Relaxed structures from a DFT study of Ni on Ti's site in TiO2 (I41/amd)

They can include metastable forms and reference structures, such as a clean host or a free molecule. Learned potentials proposed many of the starting structures, and made any amorphous part.

A periodic cell (NiO48Ti23, charge +2), relaxed in DD-RSH-CAM with forces of up to 0.13 eV/Å left:
72
Lattice="0 0 9.58 -7.5551 7.5551 0 -9.4438 -1.8888 4.79" pbc="T T T"
Ti -3.802 2.854 1.176
Ti -7.526 6.394 1.27
O -5.696 2.826 1.632
O -9.404 6.69 1.622
O -3.775 2.844 3.149
O -11.31 6.604 3.143
O -7.582 2.771 3.182
O -7.548 6.543 3.202
Ti -5.637 -0.959 3.581
Ti -5.694 2.82 3.58
Ti -9.497 2.868 3.643
Ti -9.431 6.638 3.605
O -5.6 0.937 3.982
O -1.831 0.972 4.003
O -13.225 4.726 4.011
O -9.457 4.717 4.035
O -5.664 4.699 4.042
O -9.607 0.919 4.154
O -5.63 -0.953 5.538
O -13.24 2.838 5.546
O -5.743 2.793 5.563
O -9.468 2.87 5.587
O -9.434 6.639 5.552
Ti -5.45 0.915 5.914
Ti -1.828 0.977 5.94
O -8.892 -0.574 5.951
O -7.931 0.383 6.027
Ni -9.577 1.076 5.988
Ti -13.211 4.71 5.987
Ti -9.466 4.744 6.008
Ti -5.667 4.673 5.993
O -11.371 0.973 6.388
O -3.734 0.961 6.387
O -15.102 4.688 6.436
O -11.338 4.738 6.428
O -7.565 4.725 6.445
O -5.894 0.951 7.734
O -9.421 1.107 7.821
O -1.911 0.961 7.956
O -13.226 4.725 7.962
O -9.441 4.788 7.976
O -5.695 4.763 7.971
Ti -11.368 0.999 8.331
Ti -7.63 0.909 8.444
Ti -3.703 0.957 8.407
Ti -7.567 4.648 8.358
Ti -15.096 4.691 8.394
Ti -11.346 4.742 8.391
O -7.604 -0.965 8.82
O -3.844 2.829 8.788
O -11.348 2.855 8.811
O -7.573 2.855 8.81
O -11.376 6.639 8.794
O -7.562 6.832 9.027
O -7.585 0.934 10.309
O -11.312 0.958 10.327
O -3.779 0.954 10.321
O -15.106 4.709 10.372
O -11.305 4.742 10.352
O -7.574 4.678 10.38
Ti -7.481 -1.021 10.777
Ti -11.333 2.833 10.777
Ti -7.588 2.771 10.823
Ti -11.285 6.611 10.773
O -9.435 -0.917 11.247
O -5.655 -0.948 11.182
O -13.241 2.806 11.203
O -9.459 2.813 11.228
O -7.535 -0.899 12.735
O -11.354 2.845 12.744
Ti -9.409 -0.872 13.11
Ti -13.241 2.847 13.163

A periodic cell (NiO48Ti23, charge +2), relaxed in DD-RSH-CAM with forces of up to 0.35 eV/Å left:
72
Lattice="0 0 9.58 -7.5551 7.5551 0 -9.4438 -1.8888 4.79" pbc="T T T"
Ti -3.831 2.845 1.179
Ti -7.533 6.376 1.265
O -5.714 2.821 1.642
O -9.405 6.695 1.614
O -11.315 6.628 3.137
O -7.601 2.776 3.173
O -3.818 2.848 3.193
O -7.544 6.571 3.193
Ti -5.63 -0.962 3.582
Ti -5.706 2.82 3.597
Ti -9.501 2.918 3.63
Ti -9.431 6.65 3.586
O -5.628 0.934 3.991
O -1.834 0.989 4.012
O -13.229 4.724 4.013
O -5.687 4.703 4.047
O -9.461 4.761 3.991
O -9.61 0.925 4.145
O -5.604 -0.957 5.537
O -13.235 2.832 5.549
O -9.426 2.94 5.543
O -9.43 6.657 5.541
O -5.747 2.794 5.57
O -8.723 -0.681 5.814
Ti -5.432 0.922 5.918
Ti -1.817 0.986 5.937
Ni -9.642 1.14 5.986
Ti -13.207 4.707 5.988
Ti -5.667 4.684 6.002
Ti -9.457 4.774 6.005
O -7.826 0.207 6.166
O -11.442 0.928 6.432
O -3.724 0.972 6.395
O -15.098 4.659 6.437
O -11.331 4.734 6.425
O -7.562 4.742 6.448
O -5.916 0.951 7.719
O -9.427 1.113 7.828
O -1.9 0.963 7.973
O -13.224 4.73 7.961
O -9.44 4.789 7.971
O -5.695 4.757 7.977
Ti -11.417 1.002 8.344
Ti -7.643 0.888 8.44
Ti -3.673 0.96 8.408
Ti -7.571 4.62 8.359
Ti -15.093 4.684 8.394
Ti -11.345 4.746 8.387
O -7.606 -0.973 8.825
O -7.575 2.844 8.793
O -3.845 2.828 8.793
O -11.361 2.857 8.81
O -11.371 6.639 8.788
O -7.562 6.853 9.041
O -7.588 0.928 10.308
O -11.321 0.966 10.345
O -3.796 0.951 10.318
O -11.303 4.745 10.349
O -15.1 4.706 10.379
O -7.584 4.667 10.372
Ti -7.472 -1.029 10.777
Ti -11.337 2.837 10.778
Ti -7.597 2.76 10.826
Ti -11.296 6.61 10.763
O -5.651 -0.953 11.176
O -9.428 -0.914 11.247
O -13.245 2.804 11.206
O -9.466 2.821 11.21
O -7.527 -0.897 12.731
O -11.358 2.858 12.745
Ti -9.389 -0.859 13.115
Ti -13.246 2.846 13.168

A periodic cell (NiO48Ti23, charge +1, net moment 1 μB), relaxed in DD-RSH-CAM with forces of up to 0.27 eV/Å left:
72
Lattice="0 0 9.58 -7.5551 7.5551 0 -9.4438 -1.8888 4.79" pbc="T T T"
Ti -3.767 2.841 1.175
Ti -7.545 6.625 1.172
O -5.681 2.846 1.635
O -9.443 6.578 1.625
O -7.575 2.837 3.163
O -3.847 2.838 3.224
O -11.318 6.599 3.166
O -7.55 6.596 3.156
Ti -9.483 2.77 3.478
Ti -5.65 -0.971 3.582
Ti -5.737 2.826 3.6
Ti -9.426 6.588 3.568
O -9.471 0.981 3.923
O -5.615 0.929 4.011
O -1.851 0.966 4.005
O -13.227 4.72 4.019
O -5.685 4.709 4.033
O -9.446 4.717 4.063
O -9.431 -1.026 5.523
O -13.243 2.835 5.549
O -5.673 -0.947 5.573
O -5.726 2.802 5.571
O -9.425 6.658 5.559
O -9.446 2.856 5.698
Ti -5.487 0.922 5.931
Ni -9.499 0.894 5.993
Ti -1.801 1.008 5.973
Ti -13.231 4.706 5.992
Ti -5.685 4.704 5.993
Ti -9.453 4.88 5.993
O -7.497 0.916 6.358
O -3.722 0.939 6.4
O -15.103 4.696 6.416
O -11.32 4.692 6.4
O -7.582 4.684 6.404
O -11.427 0.958 6.492
O -13.217 4.706 7.947
O -5.675 4.693 7.946
O -5.598 0.935 7.952
O -1.857 0.933 7.953
O -9.451 4.762 7.974
O -9.384 0.891 8.136
Ti -11.511 0.937 8.377
Ti -3.698 0.921 8.421
Ti -15.117 4.693 8.369
Ti -11.323 4.705 8.379
Ti -7.578 4.746 8.383
Ti -7.352 0.922 8.533
O -7.555 -0.959 8.798
O -11.308 2.815 8.795
O -7.581 2.783 8.793
O -3.746 2.831 8.822
O -11.316 6.598 8.812
O -7.531 6.573 8.782
O -3.779 0.93 10.346
O -11.345 4.706 10.338
O -7.563 4.683 10.332
O -7.43 0.92 10.384
O -11.389 0.953 10.378
O -15.125 4.706 10.356
Ti -7.546 -1.001 10.802
Ti -11.375 2.835 10.761
Ti -7.525 2.861 10.769
Ti -11.327 6.589 10.779
O -5.652 -0.993 11.214
O -9.416 -0.908 11.181
O -13.243 2.821 11.189
O -9.456 2.802 11.19
O -7.544 -0.949 12.743
O -11.358 2.866 12.729
Ti -9.421 -0.886 13.215
Ti -13.25 2.834 13.17

A periodic cell (NiO48Ti23), relaxed in DD-RSH-CAM:
72
Lattice="0 0 9.58 -7.5551 7.5551 0 -9.4438 -1.8888 4.79" pbc="T T T"
Ti -3.749 2.819 1.162
Ti -7.558 6.628 1.249
O -5.658 2.829 1.619
O -9.45 6.605 1.648
O -3.733 2.823 3.125
O -7.537 2.811 3.178
O -11.328 6.581 3.176
O -7.556 6.579 3.187
Ti -5.672 -0.956 3.594
Ti -9.437 2.818 3.65
Ti -5.658 2.842 3.575
Ti -9.456 6.601 3.622
O -5.638 0.942 4.01
O -1.873 0.923 4.021
O -13.212 4.714 4.024
O -5.643 4.714 4.024
O -9.435 4.673 4.073
O -9.439 0.937 4.154
O -5.66 2.837 5.549
O -5.67 -0.953 5.554
O -9.442 -0.915 5.633
O -13.216 2.829 5.555
O -9.443 2.788 5.636
O -9.438 6.6 5.578
Ni -9.44 0.938 5.994
Ti -5.685 0.943 5.951
Ti -1.88 0.938 5.998
Ti -13.216 4.713 5.995
Ti -9.432 4.688 6.037
Ti -5.659 4.715 5.994
O -11.289 0.932 6.354
O -7.588 0.949 6.354
O -3.779 0.941 6.411
O -15.103 4.719 6.435
O -11.332 4.72 6.434
O -7.542 4.724 6.438
O -9.439 0.937 7.836
O -5.699 0.931 7.917
O -1.895 0.943 7.969
O -13.216 4.71 7.969
O -9.432 4.726 7.978
O -5.659 4.727 7.966
Ti -11.32 0.934 8.337
Ti -7.558 0.94 8.333
Ti -3.779 0.924 8.365
Ti -15.099 4.725 8.394
Ti -11.335 4.706 8.395
Ti -7.536 4.72 8.412
O -7.565 -0.946 8.808
O -11.306 2.818 8.809
O -7.552 2.837 8.811
O -3.787 2.819 8.8
O -11.337 6.602 8.814
O -7.547 6.641 8.86
O -11.31 0.933 10.323
O -7.578 0.943 10.322
O -3.785 0.929 10.339
O -15.115 4.726 10.355
O -11.326 4.707 10.357
O -7.559 4.721 10.367
Ti -7.567 -0.936 10.785
Ti -11.311 2.808 10.784
Ti -7.551 2.822 10.782
Ti -11.329 6.602 10.784
O -9.444 -0.924 11.246
O -5.671 -0.942 11.213
O -13.209 2.826 11.212
O -9.435 2.808 11.245
O -7.556 -0.938 12.761
O -11.322 2.803 12.759
Ti -9.441 -0.945 13.234
Ti -13.208 2.832 13.174

A periodic cell (NiO48Ti23), relaxed in DD-RSH-CAM with forces of up to 0.10 eV/Å left:
72
Lattice="0 0 9.58 -7.5551 7.5551 0 -9.4438 -1.8888 4.79" pbc="T T T"
Ti -3.776 2.83 1.196
Ti -7.552 6.601 1.215
O -9.448 6.595 1.624
O -5.701 2.828 1.66
O -7.605 2.793 3.186
O -3.859 2.833 3.231
O -7.549 6.64 3.16
O -11.327 6.656 3.176
Ti -5.647 -0.953 3.6
Ti -5.741 2.824 3.614
Ti -9.475 3.01 3.603
Ti -9.437 6.684 3.588
O -9.437 0.937 3.883
O -5.694 0.935 4.041
O -1.856 0.993 4.01
O -13.213 4.715 4.016
O -5.712 4.714 4.024
O -9.444 4.801 3.964
O -9.427 -1.066 5.491
O -9.458 2.939 5.492
O -9.444 6.644 5.538
O -5.643 -0.958 5.563
O -13.245 2.835 5.563
O -5.653 2.832 5.575
Ni -9.434 0.932 6
Ti -5.659 0.937 5.988
Ti -1.865 0.956 5.995
Ti -13.218 4.716 5.993
Ti -9.442 4.717 6.005
Ti -5.657 4.718 5.994
O -3.733 0.94 6.447
O -15.096 4.693 6.428
O -11.339 4.745 6.427
O -7.546 4.728 6.418
O -7.442 0.927 6.498
O -11.436 0.952 6.498
O -9.441 4.67 7.947
O -5.574 0.924 8.021
O -1.828 0.962 7.976
O -13.217 4.712 7.971
O -5.662 4.656 7.966
O -9.44 0.935 8.104
Ti -7.368 0.902 8.382
Ti -3.693 0.936 8.403
Ti -11.51 0.973 8.383
Ti -7.549 4.632 8.378
Ti -15.105 4.701 8.388
Ti -11.33 4.728 8.389
O -7.552 -0.946 8.804
O -11.319 2.82 8.806
O -7.57 2.768 8.8
O -3.733 2.828 8.832
O -7.54 6.515 8.756
O -11.271 6.603 8.814
O -15.088 4.71 10.344
O -11.353 4.721 10.343
O -7.551 4.674 10.331
O -7.513 0.92 10.389
O -3.786 0.934 10.362
O -11.37 0.955 10.386
Ti -7.565 -0.939 10.783
Ti -11.315 2.813 10.783
Ti -7.57 2.809 10.784
Ti -11.331 6.599 10.786
O -9.42 -0.994 11.178
O -5.66 -0.966 11.225
O -13.22 2.848 11.226
O -9.458 2.873 11.182
O -7.555 -0.945 12.762
O -11.323 2.812 12.76
Ti -9.404 -1.134 13.182
Ti -13.23 2.828 13.179

A periodic cell (NiO48Ti23, charge -1, net moment 1 μB), relaxed in DD-RSH-CAM with forces of up to 0.14 eV/Å left:
72
Lattice="0 0 9.58 -7.5551 7.5551 0 -9.4438 -1.8888 4.79" pbc="T T T"
Ti -3.756 2.819 1.2
Ti -7.556 6.621 1.209
O -5.689 2.821 1.645
O -9.451 6.596 1.633
O -7.563 2.815 3.187
O -3.786 2.832 3.177
O -11.331 6.606 3.172
O -7.553 6.6 3.173
Ti -5.667 -0.949 3.6
Ti -5.678 2.833 3.593
Ti -9.445 6.62 3.606
Ti -9.444 2.836 3.659
O -5.656 0.939 4.026
O -1.878 0.95 4.013
O -13.213 4.713 4.023
O -9.445 4.726 4.021
O -5.665 4.717 4.027
O -9.437 0.936 4.139
O -9.441 -1.018 5.58
O -5.655 -0.957 5.559
O -13.231 2.833 5.559
O -5.654 2.839 5.566
O -9.443 2.894 5.58
O -9.432 6.631 5.553
Ni -9.439 0.938 5.995
Ti -5.678 0.943 5.99
Ti -1.873 0.947 5.997
Ti -13.216 4.714 5.995
Ti -9.432 4.697 5.999
Ti -5.658 4.718 5.995
O -11.394 0.937 6.408
O -7.484 0.942 6.408
O -3.748 0.95 6.435
O -15.099 4.705 6.429
O -11.335 4.733 6.429
O -7.54 4.732 6.423
O -9.438 0.935 7.851
O -5.647 0.924 7.968
O -1.87 0.94 7.978
O -13.216 4.711 7.968
O -9.435 4.709 7.963
O -5.657 4.702 7.961
Ti -11.338 0.942 8.328
Ti -7.54 0.932 8.326
Ti -3.758 0.931 8.383
Ti -15.108 4.721 8.388
Ti -11.326 4.709 8.388
Ti -7.546 4.699 8.395
O -7.558 -0.953 8.806
O -11.313 2.825 8.806
O -7.55 2.811 8.802
O -3.77 2.822 8.816
O -11.315 6.599 8.818
O -7.538 6.589 8.81
O -11.312 0.943 10.339
O -7.574 0.933 10.339
O -7.566 4.69 10.343
O -3.789 0.926 10.356
O -15.11 4.724 10.353
O -11.332 4.709 10.352
Ti -7.568 -0.933 10.785
Ti -11.309 2.806 10.784
Ti -7.56 2.816 10.783
Ti -11.33 6.599 10.786
O -9.434 -0.927 11.23
O -5.67 -0.947 11.215
O -13.211 2.831 11.215
O -9.446 2.81 11.229
O -7.549 -0.943 12.762
O -11.328 2.809 12.761
Ti -9.435 -0.962 13.241
Ti -13.212 2.824 13.179

A periodic cell (NiO48Ti23, charge -1, net moment 3 μB), relaxed in DD-RSH-CAM:
72
Lattice="0 0 9.58 -7.5551 7.5551 0 -9.4438 -1.8888 4.79" pbc="T T T"
Ti -3.743 2.823 1.203
Ti -7.552 6.633 1.206
O -5.671 2.83 1.638
O -9.445 6.6 1.634
O -7.553 2.825 3.173
O -3.779 2.826 3.175
O -11.331 6.603 3.172
O -7.55 6.609 3.174
Ti -5.666 -0.947 3.598
Ti -9.436 2.806 3.625
Ti -5.658 2.829 3.59
Ti -9.441 6.598 3.609
O -9.455 0.933 4.021
O -5.668 0.939 4.027
O -1.895 0.938 4.025
O -13.213 4.716 4.024
O -9.441 4.718 4.021
O -5.662 4.718 4.026
O -9.429 -0.987 5.568
O -5.665 -0.954 5.563
O -13.227 2.833 5.56
O -5.654 2.836 5.564
O -9.418 2.857 5.564
O -9.441 6.61 5.559
Ni -9.444 0.933 5.994
Ti -5.697 0.946 5.995
Ti -1.887 0.933 5.995
Ti -13.215 4.715 5.994
Ti -9.429 4.678 5.994
Ti -5.659 4.717 5.994
O -3.768 0.942 6.429
O -11.364 0.955 6.421
O -7.52 0.965 6.425
O -15.099 4.712 6.429
O -11.331 4.719 6.426
O -7.542 4.732 6.425
O -9.442 0.914 7.968
O -5.657 0.928 7.967
O -1.883 0.923 7.963
O -13.214 4.711 7.965
O -9.436 4.7 7.962
O -5.657 4.705 7.962
Ti -11.311 0.931 8.365
Ti -7.571 0.941 8.363
Ti -3.779 0.935 8.38
Ti -15.106 4.72 8.391
Ti -11.324 4.71 8.39
Ti -7.548 4.719 8.398
O -7.542 -0.954 8.817
O -11.323 2.825 8.817
O -7.543 2.821 8.815
O -3.761 2.825 8.815
O -11.319 6.6 8.817
O -7.542 6.596 8.813
O -7.554 4.707 10.35
O -11.329 0.939 10.358
O -7.558 0.936 10.358
O -3.784 0.932 10.355
O -15.104 4.717 10.354
O -11.335 4.714 10.354
Ti -7.565 -0.936 10.785
Ti -11.313 2.81 10.785
Ti -7.549 2.827 10.784
Ti -11.328 6.602 10.785
O -5.663 -0.95 11.215
O -9.439 -0.946 11.21
O -13.216 2.835 11.214
O -9.442 2.825 11.211
O -7.55 -0.954 12.751
O -11.329 2.825 12.751
Ti -9.445 -0.936 13.203
Ti -13.213 2.825 13.178
